DFT results

Calculations on La2InGe3Al4 (Amm2) with r2SCAN yield a lowest optical phonon at the zone centre (negative if imaginary) of 54.79 cm⁻¹. With PBEsol, we obtain for GaAl2BSb4 (Pm) a longitudinal speed of sound in a polycrystal of 4.654 km/s, a transverse speed of sound in a polycrystal of 2.670 km/s and an elastic Debye temperature of 298.6 K. Calculations on WMo2 (Fmmm) with r2SCAN yield a density of states within about 0.4 eV of the Fermi level of 0.542 states/eV per atom and a highest zone-centre vibration of the computed cell of 268.3 cm⁻¹. Calculations on TaAsO5 (P4/nmm) with PBEsol yield a calculated band gap of 3.60 eV. Calculations on Mg2Ti2Au2AgZn (P-4m2) with HSE06 yield a density of states within about 0.2 eV of the Fermi level of 0.303 states/eV per atom. Calculations on copper scandium oxide (C2/m) with PBEsol (remark: doubtful: two programs disagree under PBEsol) yield a mean linear thermal expansion coefficient at 300 K of 2.120 10⁻⁶/K. With HSE06, we obtain for Cs2TaSBr5 (I4mm) a calculated band gap of 2.90 eV. Calculations on alpha′-Ag3In (Pm-3m) (+3.38% shear strain between [001] and [110]) with r2SCAN yield a lowest optical phonon at the zone centre (negative if imaginary) of 87.56 cm⁻¹. With GW (G₀W₀@PBE), we obtain for SrMg2Ti2O7 (Imm2) (at 4 GPa) a calculated smallest direct gap of 4.738 eV. With MS1, we obtain for epsilon-tricobalt nitride a density of states within about 0.2 eV of the Fermi level of 0.581 states/eV per atom, a spin polarisation near the Fermi level of -15.11 % and a largest spin moment on one atom of 1.133 μB. Calculations on BaRh2Cu (R-3m) with rev-vdW-DF2 yield a density of states within about 0.2 eV of the Fermi level of 1.045 states/eV per atom and a mean Fermi velocity of 1.784 10⁵ m/s. With PBEsol, we obtain for TaNbN2 (P-62m) a volume of 10.6 Å³ per atom. Calculations on Sc2GaAl2N5 (R3m) with PBEsol yield a lowest optical phonon at the zone centre (negative if imaginary) of 112.7 cm⁻¹, a mean electronic relative permittivity of 8.338 and a long-wavelength refractive index (mean over directions) of 2.888. With LDA, we obtain for Sn2Si3Ge5 (R3m) a volume of 23.1 Å³ per atom. With r2SCAN+D3(BJ), we obtain for CdI2-type hafnium disulfide (-1.5% uniaxial strain along [11-20]) a lowest optical phonon at the zone centre (negative if imaginary) of 158.5 cm⁻¹, a mean lattice thermal conductivity at 300 K of 14.27 W/(m K), a lattice thermal conductivity across the c axis at 300 K of 19.89 W/(m K), a lattice thermal conductivity along the c axis at 300 K of 3.023 W/(m K) and a mean lattice thermal conductivity at 300 K with a single isotope of each element of 14.38 W/(m K). With r2SCAN, we obtain for Co2AlGa2 (P-3m1) a resistivity times mean free path, ρλ (along c) of 9.353 10⁻¹⁶ Ω m². Calculations on ScAlN2 (Pmmn) (-1.5% uniaxial strain along [100]) with r2SCAN yield a volume of 9.8 Å³ per atom. Calculations on BeCd2ZnTe4 (R3m) with PBE0+SOC yield a calculated smallest direct gap of 2.217 eV. Calculations on Rb6OTe2 (P-3m1) with r2SCAN yield a mean electron mass of 0.31 electron masses. Calculations on NaAlSe2 (C2) with r2SCAN yield a volume of 36.9 Å³ per atom. Experimentally, NaAlSe2 (C2/c) has a volume of 24.88 Å³/atom (diffraction). With HSE06+BSE, we obtain for magnesium orthosilicate (Cmc21) a refractive index at 589 nm with excitons of 1.799. Experimentally, Mg2SiO4 (forsterite) has a refractive index of 1.67 (at 589 nm, single value for birefringent crystal). Calculations on Ge3Sn2SeTe4 (I4mm) with HSE06 yield a calculated band gap of 0.24 eV. Calculations on cubic BaF2 (Fm-3m) (+1.6% biaxial strain in the (110) plane, other dimensions held) with DD-PBE0 yield a calculated smallest direct gap of 11.39 eV. Measurements on unstrained BaF2 (fluorite, Fm-3m) find a smallest direct gap of 11.0 eV (single crystal, Γ15-Γ1 interband transition, above exciton peak, reflection spectra). With PET-OMAD-S (machine-learned potential), we obtain for InGa5Sb6 (R3) (-2% biaxial strain in the (0001) plane) an energy relative to the unstrained cell of 7.804 meV/atom and a mean in-plane stress, positive in tension of -2.187 GPa. With PBEsol, we obtain for RbLiGeF6 (P312) a lowest optical phonon at the zone centre (negative if imaginary) of 64.48 cm⁻¹, a mean electronic relative permittivity of 1.938, a long-wavelength refractive index (mean over directions) of 1.392 and a birefringence (extraordinary less ordinary index) of -0.005. Calculations on LaRh2In3 (P6/mmm) with PBEsol yield a volume of 21.1 Å³ per atom. With HSE06, we obtain for Ag3CuAu2Sn2 (Amm2) a density of states within about 0.2 eV of the Fermi level of 0.225 states/eV per atom. Calculations on gallium monoxide (Immm) with r2SCAN yield a calculated band gap of 2.33 eV. With MS1, we obtain for L12-ordered Au3Cu (+3.6% shear strain between [110] and [001]) an energy relative to the unstrained cell of 1.572 meV/atom and a shear stress of 1.423 GPa. Calculations on MoSbF6 (R-3) with PBEsol yield a net moment of 0.38 μB per atom. With MACE-MPA-0 (machine-learned potential), we obtain for La2HfZrO7 (Cm) a transverse speed of sound in a polycrystal of 2.114 km/s and an elastic Debye temperature of 268.5 K. Calculations on Nb2W (I4/mmm) with HSE06 yield a density of states within about 0.2 eV of the Fermi level of 0.821 states/eV per atom and a mean Fermi velocity of 6.295 10⁵ m/s.